DFT results

MACE-MPA-0 (machine-learned potential) run on 27H-SiC (P3m1), -0.5% biaxial strain in the (0001) plane finished: average volume per atom = 10 A^3/atom [measured: unstrained SiC (R3m): volume 10.35 Å³/atom (diffraction)]
DFT-PBEsol run on Cs2KInH4 (Cm, no. 8) finished: average volume per atom = 25 A^3/atom
MACE-MPA-0 (machine-learned potential) run on MgSb4O8 (P-1, no. 2) finished: average volume per atom = 15 A^3/atom
DFT-PBEsol run on Zn2SnSiAs4 (I-4, no. 82) finished: average volume per atom = 23 A^3/atom
DFT-r2SCAN run on Ga6P2BiSb3 (P3m1, no. 156) finished: average volume per atom = 26 A^3/atom
DFT-r2SCAN run on MgSc5Cu3Ni3 (Imm2, no. 44) finished: average volume per atom = 16 A^3/atom
DFT-r2SCAN run on CsCuF3 (P4/mbm) finished: average volume per atom = 16 A^3/atom
WC run on CdHg2S2Se (R3m, no. 160), -1.5% biaxial strain in the (0001) plane finished: average volume per atom = 26 A^3/atom
MACE-MPA-0 (machine-learned potential) run on Zr5CdPb3 (P63/mcm), -1% biaxial strain in the (0001) plane finished: average volume per atom = 23 A^3/atom
vdW-DF2 run on Zr6ZnSb2 (P-62m, no. 189), at 2 GPa finished: average volume per atom = 23 A^3/atom
DFT-PBEsol run on GaAl5As6 (Pmm2, no. 25), +2.4% biaxial strain in the (001) plane finished: average volume per atom = 23 A^3/atom
DFT (LDA) run on LaSF (P4/nmm), +0.5% biaxial strain in the (001) plane finished: average volume per atom = 18 A^3/atom [measured: unstrained LaSF (P4/nmm): volume 19.09 Å³/atom (diffraction)]
rev-vdW-DF2 run on As4SO7 (P-1, no. 2), at 1.5 GPa finished: average volume per atom = 15 A^3/atom
WC run on tin(II) selenide (Pm-3m, no. 221) finished: average volume per atom = 23 A^3/atom [measured: SnSe (Fm-3m): volume 27.27 Å³/atom (diffraction)]
r²SCAN+rVV10 run on SnSTe (R-3m, no. 166) finished: average volume per atom = 27 A^3/atom
DFT-PBEsol run on Cu2HgSnS4 (Fmm2, no. 42) finished: average volume per atom = 21 A^3/atom
DFT-r2SCAN run on CaYCo2Al (Imm2, no. 44) finished: average volume per atom = 19 A^3/atom
DFT-PBEsol run on Fe5Co2Pd (I-4m2, no. 119), +0.5% biaxial strain in the (001) plane finished: average volume per atom = 12 A^3/atom
DFT-PBEsol run on MgAg2MnO4 (P2/m, no. 10), -2.25% biaxial strain in the (001) plane finished: average volume per atom = 11 A^3/atom
DFT-HSE06 run on WC-type tantalum(III) nitride, -2.4% biaxial strain in the (10-10) plane finished: average volume per atom = 10 A^3/atom [measured: unstrained TaN (P-6m2): volume 10.78 Å³/atom (diffraction)]
DFT-PBEsol run on Zn4PbGeO8 (C2/m, no. 12) finished: average volume per atom = 11 A^3/atom
MS2 run on RbScSSe (R3m, no. 160) finished: average volume per atom = 26 A^3/atom
MACE-MPA-0 (machine-learned potential) run on Ta3Ru4Cu (Pmmm, no. 47), +2% uniaxial strain along [001] finished: average volume per atom = 15 A^3/atom
optB86b-vdW run on HfPd7 (Fm-3m), at 3 GPa finished: average volume per atom = 15 A^3/atom
r²SCAN-L run on Ca2Sn3O8 (C2/m, no. 12) finished: average volume per atom = 14 A^3/atom
DFT-r2SCAN run on Ga2InP2As (Pmm2, no. 25) finished: average volume per atom = 23 A^3/atom
PET-MAD-S 1.6 (machine-learned potential) run on SrLaAgZn (Pm) (remark: doubtful: it relaxed to a cell whose proportions differ from the given one's by over 8%) finished: average volume per atom = 29 A^3/atom
DFT-PBEsol run on Sr2Pd2Al (Fdd2, no. 43), -1% biaxial strain in the (001) plane finished: average volume per atom = 24 A^3/atom [measured: unstrained Sr2Pd2Al (Fdd2): volume 24.52 Å³/atom (293 K, diffraction)]
DFT-r2SCAN run on Mg3La3NiPd2 (P-62m, no. 189) finished: average volume per atom = 24 A^3/atom
DFT-PBEsol run on Rb2CuAuC4 (P4/mmm) finished: average volume per atom = 25 A^3/atom
WC run on gamma-trititanium pentaoxide (C2/c, no. 15) finished: average volume per atom = 10 A^3/atom [measured: volume 10.68 Å³/atom (300 K, diffraction)]
PBEsol+D3(BJ) run on Ag (Fm-3m), +0.75% biaxial strain in the (111) plane (remark: doubtful: the k-mesh, or the interpolation on it, may be too coarse) finished: average volume per atom = 16 A^3/atom [measured: unstrained Ag (Fm-3m): volume 16.87 Å³/atom (diffraction)]